Computed values

| formula | symmetry | case | method | volume [Å3/atom] | expt. |
|---|---|---|---|---|---|
| As2 Ba1 Ir1 Rh1 | I$\bar{4}$m2 | - | r²SCAN | 21.4 | - |
| Ni1 O2 Ra1 | Cmcm | - | r2SCAN+rVV10 | 16.4 | - |
| skutterudite EuOs$_{4}$Sb$_{12}$ | - | - | r²SCAN | 24.2 | - |
| CaHgOBr2 | P21/c | - | r2SCAN+rVV10 | 24.1 | - |
| Li5Sr2Cu3N4 | Pmmm | - | r²SCAN | 13.7 | - |
| Pb2 Re1 Zr6 | P$\bar{6}$2m | - | r²SCAN | 22.7 | - |
| OsSbP | P21/c | - | r2SCAN+rVV10 | 17.9 | - |
| Li1 Na1 Pd1 S2 | Imm2 | - | r²SCAN | 20.4 | - |
| B4 Ca2 Co3 Ni1 | C222 | - | r²SCAN | 12.3 | - |
| In2 Pd1 | Fm$\bar{3}$m | - | r²SCAN | 21.8 | - |
| F1 Li2 Pt1 | R$\bar{3}$m | - | r²SCAN | 10.9 | - |
| PdGe2 | Cmce | - | r²SCAN | 17.4 | - |
| Ga1 I1 La2 Zn1 | P$\bar{6}$m2 | - | r²SCAN | 28.4 | - |
| Ge1 Mg2 Ni1 O5 | Cm | - | r²SCAN | 9.9 | - |
| Sillén-type BaBiO$_{2}$Br | Cmcm | - | r2SCAN+rVV10 | 22.7 | - |
| HgSb2O6 | P-31m | - | r²SCAN | 13.3 | - |
| Au1 K1 Se1 | Pmma | - | r2SCAN+rVV10 | 30.8 | Au1 K1 Se1 (Cmcm): volume 29.27 Å³/atom (diffraction) |
| Bi2 S1 Te2 | R$\bar{3}$m | - | HSE06+D3 | 29.5 | volume 32.48 Å³/atom (diffraction) |
| Pa1 Se1 | R$\bar{3}$m | non-spin-polarized | r²SCAN | 23.6 | - |
| LaB2C4 | Pmma | - | r²SCAN | 11.5 | - |
| O4 Sb1 Sc1 | I4$_{1}$md | - | HSE | 11.8 | - |
| Ag1 Cs1 Te1 | Pmma | - | r2SCAN+rVV10 | 39.5 | - |
| CaTa2H6 | I4/mmm | - | r²SCAN | 8.8 | - |
| Ag1 I1 | P6$_{3}$/mmc | - | r2SCAN+rVV10 | 28.3 | Ag1 I1 (P6mm): volume 34.45 Å³/atom (diffraction) |
| Pt5SnP | P4/mmm | - | r²SCAN | 15.9 | - |
| Al1 In2 La1 Zn1 | I4mm | - | r²SCAN | 23.3 | - |
| Cs1 F3 Pb1 | Ima2 | - | GGA-PBEsol | 21.9 | Cs1 F3 Pb1 (Pm-3m): volume 21.77 Å³/atom (diffraction) |
| H5 Li1 Na1 Ni1 | Pmmm | - | r²SCAN | 9.1 | - |
| O6 Pb1 V2 | C2/m | - | r²SCAN | 15.3 | - |
| Nb1 Re1 | Pm$\bar{3}$m | - | r²SCAN | 16.2 | - |
| CsCl-type MgTl | - | - | r²SCAN | 23.9 | volume 23.88 Å³/atom (diffraction) |
| C1 F2 Lu2 Ru1 | Immm | - | r2SCAN+rVV10 | 13.9 | - |